Calculated properties

## helium (Fm-3m), external pressure of 4 GPa
PBEsol0 results
theoretical E_gap: 21.4 eV

## chalcopyrite silver aluminum selenide (I-42d), uniaxial strain ∥ [110]: -0.8%
GGA-PBEsol results
volume: 24 A^3/atom
measured: unstrained AgAlSe2 (I-42d): volume 23.83 Å³/atom (diffraction)

## SnC2N2S2 (P-1)
LAK results
theoretical lowest direct bandgap: 2.811 eV
measured: optical gap 3.37 eV (powder, diffuse reflectance)

## double perovskite LiLa2RuO6, uniaxial strain ∥ [100]: -2%
GGA-PBEsol results
net magnetization: 0.3 μB/atom

## yttrium monocarbide (P63/mmc)
SOGGA11 results
enthalpy of formation: 0.1 eV atom⁻¹

## CuAu5 (C2/m)
GGA-PBEsol results
enthalpy of formation: 0.0 eV atom⁻¹

## In2B2Al3Sb7 (R3m)
PET-OMat-S+D3(BJ) (machine-learned potential) results
lowest zone-center optical phonon frequency (negative if imaginary): 22.48 cm⁻¹

## RaFe2Bi2 (I4/mmm)
GGA-PBEsol results
remark: doubtful
magneto-crystalline anisotropy energy per atom (positive values indicate an easy axis): 0.821 meV atom⁻¹
E_MCA/V (easy axis positive): 5.187 MJ/m³

## NiCdF6 (R-3), uniaxial strain ∥ [0001]: -1%
HSE results
theoretical lowest direct bandgap: 3.857 eV
harmonic average of the effective mass of holes over crystal directions: 3.234 m0

## Lu6TaO12 (R-3), cell parameters taken from Y6TaO12
GGA-PBEsol results
average nearest-neighbor distance ⟨dNN⟩: 2.119 Å
avg. NN distance at the Lu site (7 neighbors): 2.317 Å

## AuGaF5 (P4/n)
HSE06+D3(BJ) results
enthalpy of formation: -1.7 eV atom⁻¹

## MnNi5 (P-62m), (0001) in-plane biaxial strain of -1.5%
mBEEF results
net magnetization: 1.1 μB/atom

## Rh2GaAs (Pmc21)
HSE results
enthalpy of formation: -0.8 eV atom⁻¹

## barium bismuthate (Pm-3m)
MN12-SX results
theoretical E_gap: 0.0 eV

## W3GaC2 (P63/mmc)
revTPSS results
density of electronic states g(E) within roughly 0.4 eV on either side of the Fermi level: 0.597 states/eV per atom

## YTiNi (Pnma)
SevenNet-l3i5 (machine-learned potential) results
remark: doubtful: it relaxed to a cell whose proportions differ from the given one's by over 8%
G_VRH: 16.85 GPa
Hill Young's modulus EH: 47.65 GPa
Poisson's ratio from the Hill-averaged bulk and shear moduli: 0.414
speed of sound (longitudinal, polycrystalline): 4.544 km/s
transverse elastic wave velocity in the polycrystal: 1.739 km/s
θD from the mean sound velocity: 218.4 K

## C4H7BrINS2 (Cc), external pressure of 12 GPa
rVV10 results
lowest zone-center optical phonon frequency (negative if imaginary): 56.04 cm⁻¹

## IrCo2GeSi2 (Amm2)
PET-OMat-S (machine-learned potential) results
volume: 12 A^3/atom

## In2Al3N4P (I-4m2), on the lattice of Ga2Al3N4P
HSE results
remark: doubtful
theoretical E_gap: 0.3 eV

## C26H10F4S4 (P21/c)
rVV10 results
lowest zone-center optical phonon frequency (negative if imaginary): 20.86 cm⁻¹

## C6H6N2OS2 (P21), at 2 GPa
PBEsol+D3(BJ) results
volume: 10 A^3/atom
measured: C6H6N2OS2 (P21) at ambient pressure: volume 11.79 Å³/atom (203 K, diffraction)

## V6WFe (Amm2)
HSE results
remark: doubtful: it includes the strain energy of another functional's geometry
enthalpy of formation: 0.1 eV atom⁻¹

## LaNiO6Br (P312), spins parallel
r²SCAN results
largest local magnetic moment (spin contribution): 1.632 Bohr magnetons

## Mn2FeCo (Imm2)
SOGGA results
density of electronic states g(E) within roughly 0.2 eV on either side of the Fermi level: 1.229 states/eV per atom
Fermi velocity averaged over the Fermi surface: 2.224 10⁵ m/s
DOS spin polarization near EF: 35.43 %
largest local magnetic moment (spin contribution): 2.099 Bohr magnetons